Simulation summary

Crystal  Space group  System  Functional  Remark  Mean atomic volume [Å^3/atom]  measured
HfSi$_2$N$_4$  I$\bar{4}$2d  -  GFN1-xTB (tight binding)  doubtful: it relaxed to a cell whose proportions differ from the given one's by over 8%  11.6  -
NaCdHBr$_2$  Pmmm  under 5 GPa  PET-OMat-S (machine-learned potential)  -  20.5  -
CoIr2Si6  P-3m1  +1% uniaxial strain along [1-100]  PET-MAD-S 1.6 (machine-learned potential)  -  14.4  -
alpha-PbO2-type TiO$_2$  -  biaxial ε$_∥$ = +1%, (010) plane  DFT (PBE)  -  10.6  unstrained TiO2 (P42/mnm): volume = 10.40 Å³/atom (diffraction)
Ni  Fm-3m  +1.5% biaxial strain in the (111) plane  DFT (PBEsol)  -  10.6  unstrained Ni (Fm-3m): volume = 10.94 Å³/atom (293 K, diffraction)
LiGaSSe  P3m1  -  PBE+D4  -  21.1  -
copper aluminum chromium telluride CuAlCr$_2$Te$_6$  R3  -  DFT (LDA)  -  23.4  -
hcp Ag  P63/mmc  -  DFT (PBE)  -  18.1  volume = 17.81 Å³/atom (diffraction)
VW2Mo3C6  P3m1  -  DFT (r2SCAN)  -  10.2  -
Cd2MgSe3  P3m1  -  DFT (PBEsol)  -  27.4  -
Li2GaAlO4  C2/m  +3% biaxial strain in the (010) plane  DFT (PBEsol)  -  8.9  -
MgZn$_3$S$_2$Se$_2$  P3m1  -  PET-OMat-S (machine-learned potential)  -  22.6  -
magnesium mercury selenide MgHgSe$_2$  P$\bar{4}$m2  -  PET-OMAD-S (machine-learned potential)  -  27.4  -
silver copper indium selenide AgCuIn$_2$Se$_4$  Aem2  -  PET-OMat-S (machine-learned potential)  -  27.3  -
beta-Li$_3$N  -  biaxial ε$_∥$ = +0.75%, (10$\bar{1}$0) plane  MACE-MPA-0 (machine-learned potential)  -  8.7  unstrained Li3N (P6/mmm): volume = 11.36 Å³/atom (diffraction)
TaSiC$_2$  P6$_3$mc  -  DFT (PBE)  -  12.5  -
PbIrPAs  P3m1  -  PET-OMAD-S (machine-learned potential)  doubtful: it relaxed to a cell whose proportions differ from the given one's by over 8%  23.7  -
SrHfCO  R3m  biaxial ε$_∥$ = -2.4%, (0001) plane  PET-OMat-S (machine-learned potential)  -  14.6  -
MoTaAs3  C2/m  -  DFT (PBE)  -  18.3  -
Lu2Bi2AsCl  P3m1  -  r2SCAN+rVV10  -  28.2  -
Sn$_3$GeO$_8$  Cm  -  MACE-MPA-0+D3(BJ) (machine-learned potential)  -  13.4  -
gallium arsenide GaAs  P6$_3$/mmc  -  DFT (PBEsol)  -  18.9  GaAs (F-43m): volume = 22.59 Å³/atom (diffraction)
silver aluminum sulfide AgAlS$_2$  P3m1  -  DFT (PBEsol)  -  17.9  volume = 18.14 Å³/atom (diffraction)
PbHgSSe  P3m1  under 2 GPa  PET-OMAD-S (machine-learned potential)  -  30.2  -